DFT results

- hexagonal LiIO$_{3}$, (0001) biaxial strain, ε = -2%: PBE (remark: without LO-TO splitting) highest-frequency Γ mode without LO–TO splitting 771 cm-1 [lab value: unstrained LiIO3 (P63): highest zone-centre phonon = 848 cm⁻¹ (single crystal, E1 polar mode, Raman)]
- 1T-SnSe$_{2}$, (0001) biaxial strain, ε = +1.2%: GW (G₀W₀@PBE) theoretical lowest direct band-gap energy E$_{dir}$ 1.025 eV [lab value: unstrained SnSe2 (P-3m1): smallest direct gap = 1.62 eV (optical measurement)]
- Ge1 Sr2 Te3 (space group No. 164): PBEsol V/N 32.6 A^3/atom
- B3 Pt4 (space group No. 15): r2SCAN V/N 12.3 A^3/atom
- ordered Sc$_{0.75}$Al$_{0.25}$N (space group No. 187): MACE-MPA-0 (machine-learned potential) B$_{0}$ 164 GPa
- ordered Ge$_{0.875}$Si$_{0.125}$ (space group No. 156), (0001) biaxial strain, ε = +1%: PBE V/N 24.0 A^3/atom
- Hf1 O6 Sn1 Sr2 (space group No. 127): r2SCAN+rVV10 (remark: doubtful: it includes the strain energy of another functional's geometry) E$_{form}$ -3.22 eV atom⁻¹
- As1 Mn1 (space group No. 216): r2SCAN V/N 23.4 A^3/atom [lab value: As1 Mn1 (Pnma): volume = 16.73 Å³/atom (diffraction)]